DFT results

BaIn4Si3 (barium indium silicide) (P4/mmm) | PBE | V/N 26 Å^3/atom
SrZrSe3 (strontium zirconium selenide) (P6_3/mmc), at 1.5 GPa | PET-OMat-S (machine-learned potential) | V/N 27 Å^3/atom
Pb2PdO3 (Immm) | PBE | V/N 16 Å^3/atom
alpha-quartz GeO2 (P3_221) | PBEsol | V/N 14 Å^3/atom [lab value: volume = 13.54 Å³/atom (298 K, diffraction)]
Cu2PbZrTe4 (copper lead zirconium telluride) (Pm) | PBEsol | V/N 26 Å^3/atom
SnSiO4 (F-43m) | r²SCAN | V/N 22 Å^3/atom
Hf2ZrTiO8 (hafnium zirconium titanium oxide) (Pmm2) | PBE | V/N 11 Å^3/atom
Mg2SnGeO4 (Cm), -3% uniaxial strain along [100] | rev-vdW-DF2 | V/N 13 Å^3/atom
W4S3Se2Te3 (Pm), -1.5% biaxial strain in the (001) plane | optB88-vdW | V/N 23 Å^3/atom
KLiH2S2 (P-4m2), at 16 GPa | PET-OMAD-S (machine-learned potential) | V/N 13 Å^3/atom
α-cristobalite SiO2 (P4_12_12), at 4 GPa | PBEsol | V/N 12 Å^3/atom [lab value: SiO2 (P41212) at ambient pressure: volume = 14.27 Å³/atom (296 K, diffraction)]
MoP2 (molybdenum phosphide) (P6_3/mmc) | PBEsol | V/N 15 Å^3/atom
MgZnO2 (Pmc21), +3% uniaxial strain along [100] | PBEsol | V/N 12 Å^3/atom
TaTiSi2 (tantalum titanium silicide) (Cmmm) | RPBE | V/N 16 Å^3/atom
Ge2SiC (Pmm2), at 6 GPa | GFN1-xTB (tight binding) | V/N 17 Å^3/atom
PtCo3Si4 (Amm2) | MACE-MPA-0 (machine-learned potential) | V/N 12 Å^3/atom
Ba6PtSnO2 (barium platinum tin oxide) (P4/mmm) | SevenNet-0 (machine-learned potential) | V/N 33 Å^3/atom
In6Ga2Se5S3 (Pm), -0.8% biaxial strain in the (001) plane | PBE+D3(BJ) | V/N 27 Å^3/atom
HfWO4 (hafnium tungsten oxide) (P2_1), +3.6% uniaxial strain along [100] | PBE | V/N 11 Å^3/atom
SmVO3 (samarium vanadium oxide) (Pm-3m) | PBEsol | V/N 11 Å^3/atom [lab value: volume = 11.77 Å³/atom (diffraction)]
MnSe (manganese selenide) (Cmc2_1), +2% uniaxial strain along [010] | PBEsol | V/N 23 Å^3/atom [lab value: unstrained MnSe (P63mc): volume = 24.70 Å³/atom (diffraction)]
Ti2SiGe (Pmmm), +1.2% biaxial strain in the (100) plane | LDA | V/N 15 Å^3/atom
CrGeTe2 (Pnnm) | PBE | V/N 25 Å^3/atom
Pb-Li-Sc compound PbLi6Sc (R-3m) | PBEsol | V/N 19 Å^3/atom